formula	symmetry	case	theory	plasma energy of the free electrons [eV]	measured
1T-SiTe₂	-	-	r2SCAN, from the optical spectrum	3.63	-
Ir1 Ta1	P4/mmm, No. 123	wavelength: 1000, thickness: 10	PBEsol, from the optical spectrum	7.69	-
Au4 Cs1	P6̄m2, No. 187	-	r2SCAN, from the optical spectrum	5.83	-
Al14 Ge1 Ta2 Zn3	R3̄m, No. 166	-	r2SCAN, from the optical spectrum	4.34	-
Mn2 Pb1 Te8 Y1	Pmma, No. 51	wavelength: 633, thickness: 10	r2SCAN+rVV10, from the optical spectrum	3.27	-
C5 Cl4 Hf7	P3m1, No. 156	-	r2SCAN, from the optical spectrum	2.68	-
Ag2 Ba1 O4 Sr1	P4/mmm, No. 123	-	r2SCAN, from the optical spectrum	4.38	-
CdPb	I41md	-	r2SCAN, from the optical spectrum	6.66	-
ZrNbS4	P-3m1	-	r2SCAN+rVV10, from the optical spectrum	2.21	-
ScAl19N18	P3m1	-	r2SCAN, from the optical spectrum	2.42	-
C1 Ta1	P6₃/mmc, No. 194	-	r2SCAN+rVV10, from the optical spectrum	3.93	C1 Ta1 (Fm-3m): plasma energy 7.9 eV (fit to optical phase data)
K5 O4 Ta1	P4/nbm, No. 125	-	r2SCAN, from the optical spectrum	2.15	-
As1 Se1	Cmcm, No. 63	-	r2SCAN, from the optical spectrum	9.51	-
Bi2 F12 Hg4 Ta1	P1, No. 1	-	r2SCAN+rVV10, from the optical spectrum	3.58	-
Ca2 La2 Se3 Te1	R3̄m, No. 166	-	r2SCAN+rVV10, from the optical spectrum	3.28	-
Ga1 In1 O4 V1	R3m, No. 160	-	r2SCAN, from the optical spectrum	3.14	-
tetragonal WSi₂	-	-	r2SCAN, from the optical spectrum	2.72	plasma energy 1.7 eV (in the basal plane, optical)
PtGaAl	F-43m	-	r2SCAN, from the optical spectrum	8.34	-
Ca4YN3	R-3m	-	r2SCAN, from the optical spectrum	2.57	-
Mo2 N1 O3	P2₁, No. 4	-	r2SCAN, from the optical spectrum	3.03	-
half-Heusler MgAuSn	-	-	r2SCAN, from the optical spectrum	6.78	-
Pt3AuIn7Sn	R3m	-	r2SCAN+rVV10, from the optical spectrum	6.81	-
Pa2Fe3Co	R-3m	-	r2SCAN, from the optical spectrum	2.35	-
DyAl2C2	P-3m1	-	r2SCAN, from the optical spectrum	4.98	-